1. Cd1 Pb2 S1 Se2 (Imm2): vdW-DF calculated band gap 0.6 eV
2. Ca3 S2 Sr1 Te2 (Cmmm): DFT-HSE06 calculated band gap 2.7 eV
3. BeSiB (F-43m), on the lattice of BeAlB: HISS calculated band gap 0.0 eV
4. CaCd2Zn2Te5 (R3m), +1.5% uniaxial strain along [0001]: RS-DDH calculated band gap 1.6 eV
5. In1 N3 Sc2 (P2/m): DFT-HSE06 calculated band gap 1.9 eV
6. Al2 As6 Ga1 In3 (Pmm2), using the In3GaAl2Sb6 cell parameters: DFT (LDA) calculated band gap 0.0 eV
7. Mg1 O1 (P63/m): DFT-HSE06 calculated band gap 4.9 eV [experiment: Mg1 O1 (Fm-3m): band gap = 7.8 eV]
8. C1 Si3 (R3m), under 2.5 GPa pressure: DFT (LDA) calculated band gap 0.0 eV
9. PdGeS3 (C2/m): r²SCAN+rVV10 calculated band gap 1.3 eV
10. hexagonal NbB2: TM calculated band gap 0.0 eV [experiment: band gap = 0 eV (a metal, no gap)]
11. As3 Bi1 Cd2 Pb2 (C2): r²SCAN+rVV10 calculated band gap 0.0 eV
12. Be3CdTe4 (P-43m): SCAN+rVV10 calculated band gap 2.1 eV